Compound  Space group  System  Theory  Result  measured
TaSn2  I4/mcm, no. 140  -  WC  cell volume per atom 22 A^3/atom  TaSn2 (Fddd): volume = 22.04 Å³/atom (diffraction)
ordered InP0.5Sb0.5  C2/m, no. 12  -  optB86b-vdW  cell volume per atom 25 A^3/atom  -
Mn2SnS4  Cmmm, no. 65  [010], [100] shear strain component = +0.75%  OFR2  largest single-site spin moment (m_max) 4.287 μ_B  -
ordered CdS0.4Te0.6  R3m, no. 160  -  HSEsol  calculated band-gap energy 0.8 eV  -